Simulation summary

Task: estimate the PBEsol result for monoclinic hafnium(IV) silicate (P21, #4).
Answer: minimum first-shell distance around Hf 1.917 angstrom and longest Hf bond length in the first coordination shell 1.949 angstrom

Task: estimate the vdW-DF-C09 result for cubic strontium boride (Pm-3m, #221) (uniaxial strain ε = -2.4% along [110]).
Answer: strain energy per atom 3.877 meV atom⁻¹ and uniaxial stress (tension positive) -4.902 GPa

Task: estimate the LDA (VWN) result for nickel.
Answer: DOS within ~0.2 eV of E_F 1.771 states/eV per atom, average v_F 2.706 10⁵ m/s, spin polarization around the Fermi energy -79.53 % and maximum atom-resolved spin moment 0.639 μB
Measurements on it find an ordered moment of 0.62 μB (for Ni, neutron scattering).

Task: estimate the LDA result for alpha-Sr3P2O8 (R-3m) (-0.8% biaxial strain in the (0001) plane).
Answer: a-axis lattice constant 5.264 angstrom, lattice constant c 19.60 angstrom, mass per unit volume 4.796 g/cm3, average nearest-neighbour interatomic distance 1.750 angstrom, minimum first-shell distance around Sr 2.408 angstrom and longest Sr bond length in the first coordination shell 2.685 angstrom
Measurements on unstrained Sr3P2O8 (trigonal, R-3m) find a density of 4.53 g/cm³. Measurements on unstrained Sr3P2O8 (R-3m) find a = 5.378, c = 19.754 Å (diffraction).

Q: What does CHGNet 0.3.0 (machine-learned potential) give for tetragonal chromic arsenate (I-4, #82)?
A: The B_0 is 21 GPa.

Q: What does PBEsol give for monoclinic Bi2 Fe1 I2 Os1 (P2/m, #10)?
A: The DOS within ~0.2 eV of E_F is 0.656 states/eV per atom, the spin polarization around the Fermi energy is -16.61 % and the maximum atom-resolved spin moment is 0.554 μB.

Task: estimate the PBE result for orthorhombic ordered Hf0.5Zr0.5Se2 (Cmmm, #65) (at 4 GPa).
Answer: DOS within ~0.2 eV of E_F 0.081 states/eV per atom

Q: What does PBE give for trigonal Hg1 Pb1 Te2 (P3m1, #156)?
A: The average volume per atom is 42.4 Å³ per atom.

Q: What does PET-OMAD-S (machine-learned potential) give for Pb2Hg2SeTe3 (Cm)?
A: The E_form is -0.23 eV/atom.

Task: estimate the LAK result for hexagonal Mo1 Se2 Te2 W1 (P-6m2, #187) (uniaxial strain ε = +1.5% along [1-100]).
Answer: electron effective mass m* 0.46 m_e

Q: What does PBE0@PBE give for monoclinic GaAlO3 (C2/m, #12) (-3% isotropic strain within the (001) plane)?
A: The calculated lowest direct bandgap is 6.510 eV.
As measured, GaAlO3 (alloy, R-3c) has a band gap of 6.45 eV (film, XPS energy-loss onset).

Q: What does GLLB-SC give for rock-salt lead monotelluride (Fm-3m, #225)?
A: The calculated band gap is 1.35 eV.
Experimentally, PbTe (Fm-3m) has a band gap of 0.31 eV (rock salt, 300 K).

Task: estimate the RPBE result for an atomically thin sheet of Bi1 Sb1 Se1 Te2 (biaxially strained in plane by +2%) (remark: doubtful).
Answer: E_vac − E_VBM 5.29 eV

Q: What does LAK give for Mg2Cd2ZnHgTe6 (C2) (-0.5% biaxial strain in the (100) plane)?
A: The calculated band gap is 1.50 eV.

Task: estimate the LDA result for ZnIn2SiO6 (I4/m).
Answer: average volume per atom 10.0 Å³ per atom

Task: estimate the PBEsol result for orthorhombic Au1 Co1 Fe1 (Pmm2, #25).
Answer: DOS within ~0.2 eV of E_F 0.932 states/eV per atom, spin polarization around the Fermi energy -67.15 % and maximum atom-resolved spin moment 2.814 μB